Computed values

PBE+D3(BJ) predicts that In2PI (R3m, no. 160) (0.5 GPa) has a mean atomic volume of 32.7 A^3/atom. MACE-MPA-0 (machine-learned potential) predicts that Au2Ga2SbBi3 (Pm) has an enthalpy of formation of 0.00 eV atom⁻¹. PBEsol gives Ti3Ni3Al2 (Pm, no. 6) ((001)-plane biaxial strain: -1%) a D(E) averaged from about 0.2 eV below to about 0.2 eV above EF of 0.863 states/eV per atom, a total energy per atom referenced to zero strain of 1.432 meV per atom and an average of the two in-plane principal stresses (tension taken as positive) of -1.696 GPa. r2SCAN gives Mn3SnC (R-3m) a D(E) averaged from about 0.4 eV below to about 0.4 eV above EF of 0.594 states/eV per atom and a maximum spin magnetic moment on a single atom of 2.600 Bohr magnetons. Measurements on Mn3SnC (cubic antiperovskite, Pm-3m) find an ordered moment of 2.4 μB (powder, for Mn, neutron diffraction). PBE gives W2MoGe2Si4 (Cm, no. 8) a D(E) averaged from about 0.2 eV below to about 0.2 eV above EF of 0.132 states/eV per atom. PBEsol gives SbB2N3 (Cmc2_1, no. 36) a D(E) averaged from about 0.4 eV below to about 0.4 eV above EF of 0.179 states/eV per atom. PBEsol gives InGa2AlP4 (Amm2, no. 38) ((100)-plane biaxial strain: -2%) a total energy per atom referenced to zero strain of 9.161 meV per atom and an average of the two in-plane principal stresses (tension taken as positive) of -3.388 GPa. PBE0@PBE gives ordered ZnS0.5Se0.5 (P-4m2, no. 115) (uniaxial strain ε = +2.4% along [001]) a calculated energy gap of 3.18 eV. AM05 gives WAlN2 (P3m1, no. 156) a D(E) averaged from about 0.2 eV below to about 0.2 eV above EF of 0.664 states/eV per atom and an average Fermi velocity of 2.474 10⁵ m/s. PBEsol gives ordered PtSi0.25Ge0.75 (Pm, no. 6) an enthalpy of formation of -0.56 eV atom⁻¹. CHGNet 0.3.0 (machine-learned potential) gives ordered Cd0.75Zn0.25S (P-43m, no. 215) a Hill shear modulus of 10.87 GPa, a polycrystalline Young's modulus (Hill) of 30.52 GPa, a C11 of 63.33 GPa, a C12 of 47.92 GPa, a C44 of 13.68 GPa and a Poisson's ratio (Voigt–Reuss–Hill average) of 0.404. PBE gives Ni3Sn4 (C2/m, no. 12) (3 GPa) a longest Ni–neighbour distance in the first coordination sphere of 2.749 angstrom and a ΔV/V0 of -2.823 %.